Task: estimate the HSE06 result for CsRb$_{2}$SbF$_{6}$ in R3.
Answer: calculated direct gap E$_{g}$,dir 5.664 eV

Task: estimate the r²SCANh result for Ag$_{2}$HgGeS$_{2}$Te$_{2}$ in C2 ([010] axis strained uniaxially by -1.5%).
Answer: calculated direct gap E$_{g}$,dir 0.743 eV

Q: What does vdW-DF3-opt1 give for Pb3Cd2S2Se3 in R3m?
A: The calculated direct gap E$_{g}$,dir is 0.636 eV.

Task: estimate the HSE06 result for Sr$_{4}$ZnO$_{5}$ in I4.
Answer: calculated direct gap E$_{g}$,dir 4.180 eV

Task: estimate the HSE06 result for Ca$_{2}$AlGaTa$_{2}$O$_{10}$ in C2.
Answer: calculated direct gap E$_{g}$,dir 5.483 eV

Task: estimate the r²SCANh result for Na2CuAs in Cmcm (+2% uniaxial strain along [001], other dimensions held).
Answer: calculated direct gap E$_{g}$,dir 1.454 eV, strain energy 1.656 meV atom⁻¹ and axial stress under uniaxial loading (tensile positive) 1.240 GPa

Q: What does r2SCAN give for Cd$_{2}$STe in Pmn2$_{1}$ (at p = 0.5 GPa)?
A: The calculated direct gap E$_{g}$,dir is 0.860 eV.

Q: What does LDA give for Cu$_{2}$CaSiS$_{4}$ in I$\bar{4}$2m?
A: The calculated direct gap E$_{g}$,dir is 1.811 eV.

Task: estimate the HSE06 result for HgSiF$_{6}$ in R$\bar{3}$ (at the lattice parameters of HgGeF$_{6}$).
Answer: calculated direct gap E$_{g}$,dir 5.434 eV

Q: What does SCAN0 give for AuGaSe$_{2}$ in P4$_{2}$/m (+1% (110) biaxial strain)?
A: The calculated direct gap E$_{g}$,dir is 4.608 eV.

Task: estimate the PBEsol0+SOC result for LaSc$_{3}$O$_{6}$ in R$\bar{3}$ (at the lattice parameters of YSc$_{3}$O$_{6}$).
Answer: calculated direct gap E$_{g}$,dir 6.554 eV

Task: estimate the PBEsol result for CaSn2Se3 in Immm.
Answer: calculated direct gap E$_{g}$,dir 0.587 eV

Task: estimate the WC result for Ga2AlPAs2 in P3m1.
Answer: calculated direct gap E$_{g}$,dir 1.015 eV

As measured, unstrained BeO (wurtzite, P63mc) has a band gap of 10.6 eV.
Task: estimate the r2SCAN result for zinc-blende BeO (+3% (001) biaxial strain).
Answer: calculated direct gap E$_{g}$,dir 7.967 eV

Task: estimate the HSE06 result for MgCdZn$_{3}$S$_{5}$ in R3m (-1% (0001) biaxial strain).
Answer: calculated direct gap E$_{g}$,dir 2.889 eV

Q: What does HSE12s give for LiYPdGe in F$\bar{4}$3m?
A: The calculated direct gap E$_{g}$,dir is 0.978 eV.

Q: What does PBE0 give for LiTiPtTl in F$\bar{4}$3m?
A: The calculated direct gap E$_{g}$,dir is 2.483 eV.

As measured, MgZnO2 (alloy, P63mc) has a band gap of 4.5 eV (film).
Task: estimate the r²SCAN0 result for MgZnO$_{2}$ in Cmmm (+0.75% (001) biaxial strain).
Answer: calculated direct gap E$_{g}$,dir 4.823 eV

Task: estimate the PBEsol0 result for FrK4Br5 in Immm.
Answer: calculated direct gap E$_{g}$,dir 5.819 eV

Task: estimate the AM05 result for LaAlBr$_{6}$ in Fm$\bar{3}$m.
Answer: calculated direct gap E$_{g}$,dir 2.170 eV

Task: estimate the r2SCAN result for Cs$_{2}$Hg$_{3}$Pb$_{2}$S$_{8}$ in P$\bar{1}$.
Answer: calculated direct gap E$_{g}$,dir 1.369 eV

Q: What does rVV10 give for CdGe$_{2}$SeTe$_{2}$ in P3m1?
A: The calculated direct gap E$_{g}$,dir is 0.850 eV.

Task: estimate the HLE16 result for ZrTiGe$_{2}$O$_{8}$ in Immm (at p = 2.5 GPa).
Answer: calculated direct gap E$_{g}$,dir 1.665 eV

Q: What does PBEsol give for Ca$_{2}$Zn$_{4}$S$_{2}$TeSe$_{3}$ in C2?
A: The calculated direct gap E$_{g}$,dir is 1.290 eV.